Computed values

* VMgO3 (Cmcm, #63), -0.8% isotropic strain within the (100) plane: HISS V/N 13.5 Å³/atom [lab value: unstrained VMgO3 (Cmmm): volume 13.88 Å³/atom (diffraction)]
* Nb3TaC2N2 (P3m1, #156): r2SCAN+SOC V/N 11.2 Å³/atom
* Bi2SnSe2Te2 (R3m, #160), +0.8% isotropic strain within the (0001) plane: optB86b-vdW V/N 31.3 Å³/atom
* PtCu2Ti (P4mm, #99): MACE-MPA-0 (machine-learned potential) V/N 14.1 Å³/atom
* TiFeMo (Imma): HSE06 hybrid DFT V/N 14.2 Å³/atom
* AlCu2Mg (C2/m, #12): HSE06 hybrid DFT V/N 14.2 Å³/atom
* PbIrZrLi (F-43m, #216): WC V/N 17.3 Å³/atom
* Mg4As2O (I4/mmm, #139): r2SCANh V/N 16.4 Å³/atom